Computed values

| Crystal | Space group | Case | Functional | Remark | Result | measured |
|---|---|---|---|---|---|---|
| Nb2CN | Pmm2 | +1% (100) biaxial strain | SevenNet-l3i5 (machine-learned potential) | - | frequency of the lowest Γ-point optical mode (negative values denote imaginary frequencies) 143.1 cm⁻¹ | - |
| PdNiAl4 | P4/mmm | - | LDA (VWN) | - | near-Fermi-level density of states (DOS, window half-width ≈ 0.2 eV) 0.456 states/eV per atom | - |
| Fe3Co8Pd | P2/m | -2% biaxial strain in the (010) plane | PET-OMat-S (machine-learned potential) | - | total energy per atom referenced to zero strain 5.208 meV atom⁻¹; average in-plane normal stress (+ tensile, − compressive) -3.927 GPa | - |
| SnGe2SeTe2 | Imm2 | +1.2% (001) biaxial strain | PBE | - | total energy per atom referenced to zero strain 2.150 meV atom⁻¹; average in-plane normal stress (+ tensile, − compressive) 1.044 GPa | - |
| ordered Hf0.75Zr0.25N | I4/mmm | - | PET-OMat-S (machine-learned potential) | - | E_form -1.81 eV atom⁻¹ | - |
| Ti6AlSb | P-6m2 | at 7.5 GPa | r²SCAN | - | near-Fermi-level density of states (DOS, window half-width ≈ 0.2 eV) 0.915 states/eV per atom | - |
| CaMgCo2Al8 | Cmmm | +1% biaxial strain in the (001) plane | PET-OMat-S (machine-learned potential) | - | total energy per atom referenced to zero strain 0.861 meV atom⁻¹; average in-plane normal stress (+ tensile, − compressive) 0.773 GPa | - |
| NbZr3C4 | R-3m | [1-100] axis strained uniaxially by +1.2% | vdW-DF-cx | - | near-Fermi-level density of states (DOS, window half-width ≈ 0.2 eV) 0.274 states/eV per atom | - |
| Pb2TiSnO6 | P4/mmm | - | mBJ | - | directional harmonic mean hole mass ⟨1/mh*⟩⁻¹ 0.632 m_e | - |
| RhRu9 | P-6m2 | +1.2% (0001) biaxial strain | PET-OMat-S (machine-learned potential) | - | atomic volume 14.0 Å3/atom | - |
| Pb5C4Ge | P3m1 | 1 GPa | r²SCAN+D3(BJ) | - | near-Fermi-level density of states (DOS, window half-width ≈ 0.2 eV) 0.220 states/eV per atom | - |
| BaP2 | P6/mmm | - | PET-MAD-S 1.6 (machine-learned potential) | - | E_form -0.78 eV atom⁻¹ | - |
| AlB2-type YB2 | P6/mmm | +1.5% uniaxial strain along [1-100], other dimensions held | PBEsol | - | near-Fermi-level density of states (DOS, window half-width ≈ 0.2 eV) 0.320 states/eV per atom; average Fermi velocity 6.117 10⁵ m/s; total energy per atom referenced to zero strain 2.835 meV atom⁻¹; uniaxial tensile stress (negative in compression) 5.535 GPa | - |
| SnSi2O6 | C2 | on the lattice of TiSi2O6 | PBEsol | - | calculated min. direct gap 3.506 eV | - |
| MoReS4 | - | sheet, +3% biaxial strain in its plane | r²SCAN+SOC | - | workfunction 4.55 eV | - |
| V4CN3 | Pm-3m | - | AM05 | - | near-Fermi-level density of states (DOS, window half-width ≈ 0.2 eV) 0.780 states/eV per atom | - |
| NbH5 | I4/m | - | PBE+D3(BJ) | - | E_form 0.53 eV atom⁻¹ | - |
| ordered ZnGa0.5In1.5O4 | R-3m | +2.4% biaxial (0001) strain at constant perpendicular cell length | HSE06@PBE | - | calculated band gap Eg 2.68 eV | - |
| ordered Mg0.5Zn0.5O | R-3m | [0001] axis strained uniaxially by -0.75% | rigid-ion Morse (force field) | - | total energy per atom referenced to zero strain 0.460 meV atom⁻¹; uniaxial tensile stress (negative in compression) -2.106 GPa | - |
| TiSnBa2O6 | P4/mmm | 4 GPa | r²SCAN | - | atomic volume 13.2 Å3/atom | - |
| InSc4Y2N7 | R3m | +3% biaxial (11-20) strain at constant perpendicular cell length | PET-MAD-S 1.6 (machine-learned potential) | - | total energy per atom referenced to zero strain 28.98 meV atom⁻¹; average in-plane normal stress (+ tensile, − compressive) 11.66 GPa | - |
| ZnGePAs | P3m1 | cell parameters taken from ZnPbPAs | PBEsol+D3(BJ) | - | near-Fermi-level density of states (DOS, window half-width ≈ 0.2 eV) 0.110 states/eV per atom | - |
| Ga8CuSc2 | P4/mmm | cell parameters taken from Lu2CuGa8 | r²SCAN+SOC | - | near-Fermi-level density of states (DOS, window half-width ≈ 0.4 eV) 0.368 states/eV per atom | - |
| ordered Sc0.4In0.4Al0.2N | I4mm | - | PBE | - | E_form -0.78 eV atom⁻¹ | - |
| SnGe6Pb | Pm | -2% biaxial strain in the (100) plane | GFN1-xTB (tight binding) | - | atomic volume 26.6 Å3/atom | - |
| Al4WTi | Amm2 | [001] axis strained uniaxially by +1% | EAM (force field) | - | total energy per atom referenced to zero strain 0.186 meV atom⁻¹; uniaxial tensile stress (negative in compression) 0.372 GPa | - |
| Co4ScSi | P-6m2 | +2.4% (0001) biaxial strain | PBE | - | strain perpendicular to the (0001) plane -1.847 % | - |
| WTaSe2Te2 | P3m1 | -0.75% (0001) biaxial strain | PBEsol | doubtful | near-Fermi-level density of states (DOS, window half-width ≈ 0.4 eV) 0.474 states/eV per atom | - |
| WMoS4 | - | sheet, +1% uniaxial strain in its plane, at right angles to a shortest lattice vector | PBEsol | - | conduction-band effective mass 0.40 m_e | - |
| Cu2AgPd | P4/mmm | - | PBEsol | - | E_form -0.04 eV atom⁻¹ | - |
| Zn3Mn | Pm-3m | - | PBEsol | not the ground state; without LO-TO splitting | highest optical phonon frequency at Γ 246 cm⁻¹ | - |
| cubic PbTiO3 | Pm-3m | started as Pm-3m | PBEsol | - | atomic volume 12.1 Å3/atom | PbTiO3 (P4mm): volume 12.63 Å³/atom (diffraction) |